First-principles data

Calculations on Tm2C2Te (C2/m) with HSE06 (remark: 4f levels left out) yield a theoretical VBM–CBM gap of 0.00 eV.

Calculations on perovskite NdRhO3 (Pnma) with HSE06 (remark: 4f levels left out) yield a theoretical VBM–CBM gap of 2.29 eV.

With HSE06, we obtain for orthorhombic Sc3NSe3 (Pnma) a theoretical VBM–CBM gap of 1.80 eV.

Calculations on rhombohedral SmBiTe3 (R3m) with HSE06 (remark: 4f levels left out) yield a theoretical VBM–CBM gap of 1.45 eV.

Calculations on hexagonal SrP (P-62m) with an optimally tuned hybrid with spin-orbit coupling yield a theoretical VBM–CBM gap of 1.45 eV.

Calculations on tetragonal CeTa2O6 (P4/mmm) with HSE06 yield a theoretical VBM–CBM gap of 0.00 eV.

With r2SCAN, we obtain for rhombohedral KPrTe2 (R-3m) (remark: 4f levels left out) a theoretical VBM–CBM gap of 1.60 eV.

With r2SCAN, we obtain for NiAs-type MnSb (P6_3/mmc) a theoretical VBM–CBM gap of 0.00 eV.

Calculations on tetragonal Li2HgSiSe4 (I-42m) with HSE06 yield a theoretical VBM–CBM gap of 2.20 eV.

With HSE06, we obtain for orthorhombic HfGeTe4 (Cmc2_1) a theoretical VBM–CBM gap of 0.68 eV. Experimentally, it has a band gap of 0.6 eV (UV-vis-NIR absorption).

Calculations on LiNbO3-type ZnSnO3 (R3c) with DD-r²SCANH with spin-orbit coupling yield a theoretical VBM–CBM gap of 4.19 eV. Measurements on it find a band gap of 3.4 eV.

With HSE06, we obtain for delafossite CuAlO2 (R-3m) a theoretical VBM–CBM gap of 3.48 eV.